First-principles data

HfZrTi2O8 [C222] by DFT-PBE -> electron band mass 0.81 m_e
SrTaP2Br [Ima2], cell parameters taken from SrTaP2Cl by LAK -> calculated band-gap energy 0.00 eV
cubic SrNbO3 by PET-MAD-S 1.6 (machine-learned potential) -> volume per atom 13.2 Å³/atom; vs measured: SrNbO3 (Pnma): volume 13.07 Å³/atom (diffraction)
Sc2GaBi3 [P-6m2] by DFT (r2SCAN) -> mean density of states in a window of roughly ±0.2 eV centred on E_F 0.618 states/eV per atom
Na2AlBC2 [P-6m2], at a pressure of 6 GPa by DFT-PBEsol -> wavenumber of the lowest-lying optical phonon at the Brillouin zone centre (negative if imaginary) 132.4 1/cm
α-Mg, -2.4% biaxial strain parallel to (11-20) by MACE-MPA-0 (machine-learned potential) -> elastic strain energy 5.544 meV/atom, average in-plane normal stress (+ tensile, − compressive) -1.592 GPa
Pb2Bi [P6/mmm] by PET-OMAD-S (machine-learned potential) (remark: without LO-TO splitting) -> highest phonon wavenumber at q = 0 (without LO–TO splitting) 80 1/cm
HfSiO4 [F-43m] by DFT-PBEsol -> calculated band-gap energy 4.84 eV; vs measured: HfSiO4 (amorphous): band gap 6.0 eV
Al4Cl7 [R-3m], at a pressure of 4 GPa by DFT (r2SCAN) -> electron band mass 1.09 m_e
InGa2Sb3As2P4 [P1] by PET-MAD-S 1.6 (machine-learned potential) -> shear modulus (VRH average) 24.64 GPa, VRH-averaged elastic modulus E 62.63 GPa, Voigt-Reuss-Hill Poisson ratio ν_VRH 0.271, longitudinal acoustic velocity (polycrystalline average) 3.963 km/s, transverse sound velocity v_t of the polycrystalline aggregate 2.221 km/s, Debye characteristic temperature from elastic data 252.6 K
LaAl3C3 [P63/mmc], -2.4% biaxial strain parallel to (0001) by DFT-PBEsol -> volume per atom 12.8 Å³/atom
GeSe, sheet by DFT-PBEsol (remark: doubtful) -> electron band mass 0.12 m_e
ZrTiO4 [I-4m2], uniaxial [110] strain of -0.5% by DFT-PBEsol -> volume per atom 12.8 Å³/atom
beta-K2Hg3Ge2S8, uniaxial [100] strain of +1.5% by DFT-PBEsol -> volume per atom 25.9 Å³/atom; vs measured: unstrained K2Hg3Ge2S8 (C2): volume 25.76 Å³/atom (293 K, diffraction)
h-BN [P63/mmc] by DFT (r2SCAN) -> calculated smallest valence-to-conduction band gap at the same k-point 4.131 eV; vs measured: BN (hexagonal (layered), P63/mmc): smallest direct gap 6.42 eV (film, 300 K, photocurrent excitation spectroscopy)
Ni2Cu3Al3 [C2/m], +3% biaxial strain in the (010) plane, other dimensions held by DFT (r2SCAN) -> mean density of states in a window of roughly ±0.2 eV centred on E_F 0.340 states/eV per atom
SnSi5Ge6 [Cm], +1.2% uniaxial strain along [100] by DFT-PBE -> calculated smallest valence-to-conduction band gap at the same k-point 0.322 eV
Li2Co3F8 [R-3m] by DFT-PBEsol -> net magnetization 0.69 Bohr magnetons per atom
BiInGa2O6 [R-3], R-3 site ordering, fraction of unlike pairs = 100% by SevenNet-l3i5 (machine-learned potential) -> B_0 148 GPa
Cu3Au-type TaIr3 by PET-OMat-S (machine-learned potential) -> shear modulus (VRH average) 200.2 GPa, VRH-averaged elastic modulus E 493.6 GPa, C11 501.8 GPa, C12 210.6 GPa, C44 247.8 GPa, Voigt-Reuss-Hill Poisson ratio ν_VRH 0.233
Sc4InN5 [C2/m] by r2SCAN+D3(BJ)-ATM -> calculated band-gap energy 1.10 eV
Li2PbPAs [P4mm] by DFT (LDA) -> volume per atom 20.6 Å³/atom
SbSI [Pnma] by hybrid DFT (HSE06) -> calculated band-gap energy 2.18 eV; vs measured: band gap 1.89 eV (paraelectric orthorhombic Pnma, single crystal, 300 K, optical absorption spectroscopy)
Sb2O3 [Fdd2] by PBE+D4 (remark: doubtful) -> electron band mass 1.13 m_e
Hf5Si3 [P63/mcm] by LAK -> calculated band-gap energy 0.00 eV
TiSnS2Se2 [Pm], cell parameters taken from ZrSnS2Se2 by PBE+D3(BJ) -> avg. NN distance r_NN 2.530 angstrom, Ti-site bond length averaged over the 6 nearest neighbours 2.546 angstrom
Mg7Mn [Fm-3m] by DFT-PBEsol (remark: not the ground state; doubtful: it includes the strain energy of another functional's geometry) -> E_form 0.17 eV/atom
HfZrMo4N6 [P3m1] by DFT-PBEsol (remark: doubtful: it includes the strain energy of another functional's geometry) -> E_form -0.89 eV/atom
NbCu [P4/mmm] by DFT-PBE -> calculated band-gap energy 0.00 eV
ScGaN2 [C2/m], cell parameters taken from ScInN2 by PW91 -> calculated band-gap energy 0.93 eV
Cd2SeS [P-4m2], uniaxial [100] strain of +2% by CHGNet 0.3.0+D3(BJ) (machine-learned potential) (remark: without LO-TO splitting) -> highest phonon wavenumber at q = 0 (without LO–TO splitting) 226 1/cm
VWGe2Si2 [Amm2] by DFT (LDA) (remark: doubtful: it includes the strain energy of another functional's geometry) -> E_form -0.28 eV/atom